Computed values

Fe6Mn3PdNi2 [P4/mmm] by SevenNet-0 (machine-learned potential) (remark: without LO-TO splitting) → highest zone-center phonon 381 cm⁻¹
Mg3SeTe2 [P-3m1] by DFT (r2SCAN) → lowest optical phonon at the zone centre (negative if imaginary) 64.73 cm⁻¹
MgPd3Cu2 [P-3m1], biaxial ε_∥ = +4.5%, (10-10) plane by EAM (force field) → mean in-plane stress, positive in tension 3.377 GPa
CrMo2Si2C5 [P3m1] by DFT-PBEsol → reflectance at 589 nm 41.71 %, refractive index at 589 nm 2.780, extinction coefficient at 589 nm 2.188, refractive index at 193 nm 1.862, extinction coefficient at 193 nm 1.754
LaTaN2O [P3_221] by DFT-PBEsol → bulk modulus 218 GPa
MgIn2SeSTe2 [P1], P1 ordering, 67% unlike pairs by hybrid DFT (HSE06) → volume 31.9 Å³ per atom
Au3VS3Te [R3m] by SevenNet-l3i5 (machine-learned potential) → volume 29.1 Å³ per atom
PbSnO3 [C2/m], +1.5% biaxial strain in the (001) plane by rev-vdW-DF2 → energy relative to the unstrained cell 3.844 meV/atom, mean in-plane stress, positive in tension 2.708 GPa
RhNiCu3Al5 [P4mm] by hybrid DFT (HSE06) → volume 12.9 Å³ per atom
CsTmS2 [P6_3/mmc] by DFT-PBEsol → volume 27.5 Å³ per atom
Lu4ZrAg5 [P4/mmm], at the lattice parameters of Sc4ZrAg5 by PET-OMat-S (machine-learned potential) → shear modulus (Hill average) 32.23 GPa, Young's modulus (Hill average) 88.34 GPa, elastic constant C11 135.2 GPa, elastic constant C12 102.4 GPa, elastic constant C13 102.6 GPa, elastic constant C33 135.4 GPa
Heusler NbCo2Al, -1% strain applied along the [001] axis by PBEsol+DMFT → largest lasting moment of a d shell in the paramagnet 0.538 μB, largest instantaneous moment of a d shell 1.706 μB, mass enhancement of the quasiparticles 1.975
YCsO2 [P6_3/mmc] by DFT (r2SCAN) → formation energy -2.71 eV per atom
Se [Pm-3m] by hybrid DFT (HSE06) → density of states within about 0.2 eV of the Fermi level 0.445 states/eV per atom, mean Fermi velocity 17.64 10⁵ m/s
Zr4MoGa3 [I4/mcm] by hybrid DFT (HSE06) → density of states within about 0.4 eV of the Fermi level 0.725 states/eV per atom
TiCr2 [Fd-3m], +2.4% uniaxial strain along [111], other dimensions held by DFT-PBEsol (remark: doubtful: the k-mesh, or the interpolation on it, may be too coarse) → density of states within about 0.2 eV of the Fermi level 0.558 states/eV per atom
MgZrBi [P4/nmm] by DFT-PBEsol → calculated band gap 0.00 eV
AuCd2GaS4 [I-42m], on the lattice of AgCd2GaS4 by hybrid DFT (HSE06) → calculated band gap 1.41 eV
Mg12Ag2AlGa [Cmmm], +1% biaxial strain in the (001) plane, other dimensions held by DFT-PBEsol → density of states within about 0.4 eV of the Fermi level 0.387 states/eV per atom, energy relative to the unstrained cell 1.175 meV/atom, mean in-plane stress, positive in tension 0.923 GPa
CuIn2Bi [R3m], +2.4% biaxial strain in the (0001) plane, other dimensions held by DFT-PBEsol → density of states within about 0.2 eV of the Fermi level 0.450 states/eV per atom, mean Fermi velocity 8.899 10⁵ m/s, mean in-plane stress, positive in tension 2.700 GPa
Cu2SiSe3 [P2_1/c], biaxial ε_∥ = +0.75%, (001) plane by M11 → calculated smallest direct gap 6.652 eV
NbV2Ge6 [C222] by revTPSS (remark: doubtful: it includes the strain energy of another functional's geometry) → formation energy -0.40 eV per atom
Mg2ZnSb2 [Ibam] by PET-OMat-S (machine-learned potential) → shear modulus (Hill average) 20.51 GPa, Young's modulus (Hill average) 53.23 GPa, Poisson's ratio (Hill average) 0.298, longitudinal speed of sound in a polycrystal 3.822 km/s, transverse speed of sound in a polycrystal 2.051 km/s, elastic Debye temperature 235.3 K
NbSe2 [P4_2/mnm] by HISS → volume 22.9 Å³ per atom; vs observed: NbSe2 (P-6m2): volume = 22.24 Å³/atom (diffraction)
NpCo2Si2 [I4/mmm] by PBEsol+SOC (remark: not the ground state) → density of states within about 0.2 eV of the Fermi level 1.570 states/eV per atom, largest spin moment on one atom 2.824 μB, largest orbital moment on one atom, in size 2.836 μB
Pb2Hg2S3Te [Amm2] by PET-MAD-S 1.6 (machine-learned potential) → formation energy -0.32 eV per atom
Ba2CoAuN [P4/mmm], biaxial ε_∥ = -1%, (001) plane by PET-OMat-S (machine-learned potential) → volume 23.7 Å³ per atom
CeRu4Sb12 [Im-3] by r2SCAN+rVV10 → volume 23.6 Å³ per atom
RuAgPtNiAl4 [Pmmm] by DFT-PBEsol → density 8.685 g/cm³, mean distance to the nearest neighbour 2.576 Å, lattice constant a 3.055 Å, lattice constant b 5.971 Å, lattice constant c 5.982 Å, mean distance from the Ru site to its 8 nearest neighbours 2.543 Å
L12 Pt3Ge [Pm-3m] by HISS → elastic constant C44 69.75 GPa, Poisson's ratio (Hill average) 0.393, longitudinal speed of sound in a polycrystal 4.186 km/s, transverse speed of sound in a polycrystal 1.758 km/s, elastic Debye temperature 240.6 K
Sb4GaAs5 [I-4] by DFT (r2SCAN) (remark: doubtful: the gap is so narrow that the bands may be crossed or inverted) → calculated smallest direct gap 0.478 eV
CdY [Pm-3m] by PET-MAD-S 1.6 (machine-learned potential) → longitudinal speed of sound in a polycrystal 4.086 km/s, transverse speed of sound in a polycrystal 2.212 km/s, elastic Debye temperature 247.8 K